SiSn (P6$_{3}$mc) by GFN1-xTB (tight binding) → volume per atom 27.5 Å^3/atom
rubidium potassium ruthenium fluoride (Rb$_{2}$KRuF$_{6}$) (Fm$\bar{3}$m) by SevenNet-l3i5 (machine-learned potential) → volume per atom 18.9 Å^3/atom
Ta-Hg compound TaHg$_{3}$ (P$\bar{6}$m2) by DFT (PBEsol) → volume per atom 19.9 Å^3/atom
C$_{18}$H$_{12}$ClN$_{3}$O$_{3}$ (P$\bar{1}$) by SevenNet-0+D3(BJ) (machine-learned potential) → volume per atom 9.8 Å^3/atom; vs expt.: volume = 10.51 Å³/atom (293 K, diffraction)